Calculated properties

At the TPSSh level, MgCdSSe (P3m1, trigonal) (at 2 GPa) shows a calculated energy band gap of 2.31 eV.
At the r²SCAN+rVV10 level, L12 ZrPt3 (Pm-3m) (-0.75% biaxial strain in the (001) plane) shows a volume of 16.1 Å3/atom. When unstrained ZrPt3 (Pm-3m) is measured, the volume is 15.88 Å³/atom (diffraction).